Calculated properties

## N7 Si4 Y2 (P1, no. 1)
DFT-r2SCAN results
bulk modulus: 142 GPa

## As6 Li4 Pt7 (Im-3m, no. 229)
DFT-r2SCAN results
bulk modulus: 126 GPa

## O2 Ru1 (I4_1/amd, no. 141)
DFT-r2SCAN results
bulk modulus: 197 GPa
measured: O2 Ru1 (P42/mnm): bulk modulus = 270 GPa (single crystal, high-pressure single-crystal X-ray diffraction)

## Hg1 Li2 Sn1 Te4 (I-42m, no. 121)
r2SCAN+rVV10 results
bulk modulus: 29 GPa

## Ga1 Ge1 Mg1 N3 (P3m1, no. 156)
DFT-r2SCAN results
bulk modulus: 168 GPa

## Ga1 Rh2 Ti1 (P4/mmm, no. 123)
DFT-PBEsol results
bulk modulus: 215 GPa

## Co2 O6 Te1 (P-31m, no. 162)
r2SCAN+U+rVV10 results
bulk modulus: 82 GPa

## Li1 N3 Ta2 (P3_112, no. 151)
DFT-PBEsol results
bulk modulus: 278 GPa

## Cr8 K1 P8 Sr5 (Amm2, no. 38)
r2SCAN+rVV10 results
bulk modulus: 33 GPa

## Cu1 Hg2 Mg8 Mo1 Te12 (P1, no. 1)
r2SCAN+rVV10 results
bulk modulus: 40 GPa

## In3 S2 Sb1 (Pmn2_1, no. 31)
r2SCAN+rVV10 results
bulk modulus: 42 GPa

## Hg3 Mg5 (P6_3/mcm, no. 193)
DFT-r2SCAN results
bulk modulus: 47 GPa

## Y3SiTe6 (C2/m)
r2SCAN+D4 results
bulk modulus: 16 GPa

## Co1 Ru1 Te4 (P2_1/c, no. 14)
DFT-r2SCAN results
bulk modulus: 84 GPa

## Bi2 S5 Sb4 Se2 Te4 Zn2 (P-3m1, no. 164)
r2SCAN+rVV10 results
bulk modulus: 35 GPa

## Al5 Ni29 P5 (Pmmm, no. 47)
DFT-r2SCAN results
bulk modulus: 206 GPa

## Fe1 Ir1 Mn2 Os2 (C2/m, no. 12)
DFT-r2SCAN results
bulk modulus: 231 GPa

## O7 Pd2 Tl2 (Fd-3m, no. 227)
DFT-r2SCAN results
bulk modulus: 191 GPa

## marcasite-type RuSb2
r2SCAN+rVV10 results
bulk modulus: 131 GPa

## La12 Na1 O24 Sn2 V1 (P1, no. 1)
DFT-r2SCAN results
bulk modulus: 106 GPa

## Ra1 Se3 Si1 (Pnma, no. 62)
DFT-r2SCAN results
bulk modulus: 32 GPa

## antiperovskite La3SnC
r2SCAN+rVV10 results
bulk modulus: 67 GPa

## ZnInSb2Se4S2 (P21/m)
r2SCAN+rVV10 results
bulk modulus: 38 GPa

## C9 Ge1 Si8 (P3m1, no. 156)
r2SCAN+rVV10 results
bulk modulus: 226 GPa